Computed values

- AgAsCo2O4 in Pmn21: PBE+U mean atomic volume 14 Å^3/atom
- BrGePPb in Pmn21, (010) plane strained biaxially by +1%: DFT-LDA mean atomic volume 24 Å^3/atom
- CuO4Sn3 in Pmm2: PBE+D3(BJ) mean atomic volume 17 Å^3/atom
- B1 lutetium(III) nitride: r2SCAN+rVV10 mean atomic volume 13 Å^3/atom [lab value: volume 13.53 Å³/atom (diffraction)]
- SnGe5N8 in R-3m, -1.6% biaxial strain in the (11-20) plane: GGA-PBEsol mean atomic volume 10 Å^3/atom
- Sc7InN8 in C2/m, +0.5% biaxial strain in the (010) plane: PET-MAD-S 1.6 (machine-learned potential) mean atomic volume 12 Å^3/atom
- silicon(IV) oxide (SiO2) in I41/amd, (100) plane strained biaxially by +4.5%: non-SCC DFTB (tight binding) mean atomic volume 9 Å^3/atom [lab value: unstrained SiO2 (P3121): volume 12.62 Å³/atom (diffraction)]
- AlB3N4 in Pmm2, 3 GPa: PBE+D3(BJ) mean atomic volume 10 Å^3/atom